Compound & Space group & Case & Functional & Cell volume per atom [Å3/atom] & experiment \\
\hline
InAuO & Cmme & at 9 GPa & GGA-PBEsol & 17 & - \\
fluorite HfH2 & Fm-3m & - & GGA-PBE & 9 & HfH2 (I4/mmm): volume 8.77 Å³/atom (diffraction) \\
GaAlAsSb & No. 160 & under 1 GPa & LDA & 25 & - \\
Heusler MnRh2Ge & Fm-3m & - & GGA-PBE & 14 & - \\
B2 cobalt aluminide & - & - & PET-OMat-S (machine-learned potential) & 12 & - \\
Hf$_{3}$GeO$_{8}$ & No. 47 & - & SevenNet-0 (machine-learned potential) & 12 & - \\
PtRu$_{6}$CuAl$_{8}$ & No. 47 & - & LDA & 13 & - \\
YGaN2 & P4/mmm & at 3 GPa & GGA-PBE & 13 & - \\
Sr$_{2}$HfTiO$_{6}$ & No. 25 & +2% uniaxial strain parallel to [010] & GGA-PBEsol & 13 & - \\
TiCoSi & No. 62 & +1.5% uniaxial strain parallel to [010] & GGA-PBE & 13 & - \\
TiZr$_{4}$N$_{5}$ & No. 71 & - & GGA-PBEsol & 11 & - \\
W$_{2}$SSe$_{3}$ & No. 11 & - & PET-OMat-S+D3(BJ) (machine-learned potential) & 19 & - \\